First-principles data

Q: What does HSE06 give for TeO₂ [P2₁/c, monoclinic]?
A: The computed smallest valence-to-conduction band separation at the same k-point is 3.34 eV.
As measured, TeO2 (alpha-TeO2 (paratellurite), P41212) has a smallest direct gap of 3.79 eV (powder, diffuse reflectance spectroscopy).

Q: What does HSE06 give for LiAlSiSe₄ [I4̄, tetragonal]?
A: The computed energy gap is 3.58 eV.

Q: What does r2SCAN give for NaTiAs [P4/nmm, tetragonal]?
A: The maximum magnetic moment on an individual atom is 1.10 μ_B, the spontaneous magnetization is 0.00 T, the absolute DOS spin polarization at EF is 0.0 % and the min(E_non-FM) − EFM is -9 meV per magnetic atom.

Task: estimate the PBE result for Dy₂NiB₆ [P4/mbm, tetragonal].
Answer: shear modulus 146 GPa and elastic modulus (E) 346 GPa

Task: estimate the r2SCAN result for KMnO₂ [P4̄m2, tetragonal].
Answer: magnetization M 0.25 Bohr magnetons per atom

Q: What does a learned potential, quasi-harmonic to first order, on a structure that the potential relaxed and DFT didn't give for Y₃Pt₅Al₆ [Immm, orthorhombic]?
A: The axial thermal expansivity (1/c)(dc/dT) at room temperature from an ML potential is 12.7 ppm/K.

Q: What does r2SCAN give for FeNpO₄ [P2/c, monoclinic]?
A: The E_form is -2.55 eV atom⁻¹.

Q: What does r2SCAN give for SrNi₂Si₂ [I4/mmm, tetragonal]?
A: The volume is 16.7 A^3/atom.